First-principles data

Within r2SCAN, Fe2PtH [No. 107] is found to have a net magnetic moment μ of 0.0 μB/atom.
Nb4SiC3 MAX phase was studied in r²SCAN with the coupling to phonons, where its electronic specific heat coefficient γ calculated with r2SCAN equals 14.55 mJ/(mol K²).
Within r2SCAN, CuIn2GeO6 [P21/m] is found to have a ρ of 6.66 g/cm3, an energy relative to the most stable decomposition products of 24 meV/atom and an energy of cohesion of 4.57 eV per atom.
BiCoGaO6 [No. 149] was studied in r²SCAN+U+rVV10, where its atomic volume equals 11 A^3/atom.
BaAg2Te2O8 [No. 5] was studied in HSE06, where its computed direct gap Eg^dir equals 2.78 eV.
FeSc2TaS6 [No. 162] was studied in HSE06+D3, where its atomic volume equals 19 A^3/atom.
In experiments on Ca4Sb2O (I4/mmm), the volume is 25.53 Å³/atom (diffraction). anti-Ruddlesden-Popper Ca4Sb2O was studied in r²SCAN+rVV10, where its atomic volume equals 25 A^3/atom.
As measured, Sr2CuO3 (Immm) has a band gap of 1.5 eV (single-chain cuprate). distrontium cuprate [No. 71] was studied in HSE06, where its computed VBM–CBM gap equals 3.1 eV.
Within r2SCAN, CaZn2O3 [No. 160] is found to have a ρ of 4.76 g/cm3, an energy relative to the most stable decomposition products of 89 meV/atom and an energy of cohesion of 4.33 eV per atom.
Within HSE06, Ca2PdRhF8 [No. 12] is found to have a largest atom-resolved magnetic moment of 0.52 μB, a Js of 0.00 T and a ferromagnetic stabilization energy relative to the lowest competing magnetic order of -99.2 meV per magnetic atom.
Within r2SCAN, Mn3Pt [No. 115] is found to have a ΔHf of -0.5 eV per atom.
YPdPt6Al4 [No. 187] was studied in r2SCAN, where its ΔHf equals -1.0 eV per atom.
SrCdHf2O6 [No. 31] was studied in HSE06, where its computed VBM–CBM gap equals 4.7 eV.
ScGe3As5 [No. 156] was studied in r²SCAN+rVV10, where its ΔHf equals -0.2 eV per atom.
Within r2SCAN, Sn7Ge3 [No. 139] is found to have a ρ of 6.77 g/cm3, an energy relative to the most stable decomposition products of 231 meV/atom, an energy of cohesion of 3.22 eV per atom and a density of states at the Fermi level of 0.50 per eV per atom.
Within r²SCAN+rVV10, La4NiSb5 [No. 115] is found to have a ΔHf of -1.2 eV per atom.
Experiment gives Bi2O3 (P21/c) a cohesive energy of 1735.6 kJ/mol (298.15 K, enthalpy of atomisation at 298 K). Experiment gives Bi2O3 (monoclinic, P21/c) a density of 9200 kg/m³. Bi2O3 [P32] was studied in r2SCAN, where its ρ equals 7.49 g/cm3, its energy relative to the most stable decomposition products equals 85 meV/atom and its energy of cohesion equals 3.82 eV per atom.
Gd5Si3B [No. 193] was studied in r2SCAN, where its ρ equals 7.03 g/cm3, its energy relative to the most stable decomposition products equals 200 meV/atom, its energy of cohesion equals 5.02 eV per atom and its density of states at the Fermi level equals 0.48 per eV per atom.
Pd3Sc2S6 [No. 229] was studied in QSGW, where its minimum direct band gap (QSGW) equals 3.01 eV.
Sc2SnO5 [Cmcm] was studied in r²SCAN+rVV10, where its ρ equals 4.51 g/cm3, its energy relative to the most stable decomposition products equals 53 meV/atom and its energy of cohesion equals 6.39 eV per atom.
BiCu(CO3)2 [No. 14] was studied in r²SCAN+rVV10, where its ρ equals 5.28 g/cm3, its energy relative to the most stable decomposition products equals 77 meV/atom and its energy of cohesion equals 5.16 eV per atom.
MgNi5As4 [No. 36] was studied in r²SCAN+rVV10, where its atomic volume equals 14 A^3/atom.
BiCuVO6 [No. 11] was studied in r²SCAN+rVV10, where its atomic volume equals 13 A^3/atom.
Ta3Mo3ReOs [No. 206] was studied in r2SCAN, where its net magnetic moment μ equals 0.0 μB/atom.
Within r2SCAN, the (321) facet of Nb3Pd [No. 223] is found to have a surface energy per unit area of 2.5 J/m2.
Within r2SCAN, SrPd3Si5 [No. 59] is found to have a computed VBM–CBM gap of 0.0 eV.
CuFeO3 [No. 194] was studied in r²SCAN+U, where its energy lowering from the trial's own spin structure to the most stable one found, whether collinear or non-collinear equals 56.2 meV per magnetic atom, its non-collinear energy gain ΔE at fixed cell and atomic positions equals 0.0 meV per magnetic atom, its noncollinear (NCL) energy gain ΔE vs. the lowest collinear (CL) state equals 0.0 meV per magnetic atom, its E(lowest coplanar or collinear) − E(noncoplanar) equals 0.0 meV per magnetic atom, its magnetisation with non-collinear order allowed equals 0.07 T and its net moment per magnetic atom from an unconstrained noncollinear calculation equals 0.17 μB.
CdZnGe2As4 [I-42m] was studied in r²SCAN+rVV10, where its K0 equals 67 GPa.
Within r²SCAN+rVV10, Pt2GaSe5F [No. 8] is found to have an atomic volume of 21 A^3/atom.
Within r²SCAN+rVV10, NiBSb2 [P-4m2] is found to have a ΔHf of -0.1 eV per atom.
Within r2SCAN, the (110) facet of Cu4ZrTi2O8 [No. 10] is found to have a surface energy per unit area of 0.8 J/m2.
TlVF3 [No. 194] was studied in r2SCAN, where its atomic volume equals 16 A^3/atom.